Calculated properties

rev-vdW-DF2 run on O6SeSn3 [P-1, no. 2], (001) biaxial strain, ε = +0.8% finished: calculated VBM–CBM gap = 1.58 eV
HSE06@PBE run on Ba2YNbO6 [Fm-3m], +1% biaxial strain in the (111) plane finished: calculated VBM–CBM gap = 4.72 eV; vs measured: unstrained Ba2YNbO6 (Fm-3m): band gap = 3.8 eV (powder, diffuse reflectance)